{"compound": "CdH2O2", "space_group": "P-3m1", "system": "uniaxial strain ε = +3% along [11-20]", "method": "HSE06@PBE", "calculated band gap [eV]": 3.22, "lab value": "CdH2O2 (P-3m1): band gap = 4.45 eV (nanostructure, 40 nm, optical absorption)"}
{"compound": "ditantalum silicide (Ta2Si)", "space_group": "Fm-3m", "method": "r2SCAN+rVV10", "calculated band gap [eV]": 0.00, "lab value": "Ta2Si (I4/mcm): band gap = 0 eV (metallic, no gap)"}